Computed values

DFT (r2SCAN) run on KScZr2O6 (P4/mmm, no. 123) finished: E_f = -3.12 eV atom⁻¹
DFT (r2SCAN) run on HfB2 (hafnium diboride) (P6/mmm, no. 191), at 16 gigapascals finished: volume = 9.3 Å³/atom; vs experiment: HfB2 (P6/mmm) at ambient pressure: volume = 9.90 Å³/atom (diffraction)
DFT (PBEsol) run on Nb2O5 (Pbam) finished: GH = 19.50 GPa, Young's modulus (Voigt–Reuss–Hill average) = 44.67 GPa, Hill-averaged Poisson ratio = 0.145, isotropic aggregate VP = 3.594 km s⁻¹, shear sound speed (polycrystalline) = 2.315 km s⁻¹; vs experiment: Nb2O5 (P2/m): shear modulus = 58.5 GPa (polycrystal, 295 K, sonic resonance), Poisson's ratio = 0.32 (polycrystal, 295 K, sonic resonance); Nb2O5 (phase not stated): Young's modulus = 180 GPa (298 K)
rigid-ion Morse (force field) run on cubic barium stannate (Pm-3m, no. 221), initial symmetry R3m finished: energy difference ΔE with respect to the Pm-3m phase = 0.00 meV/atom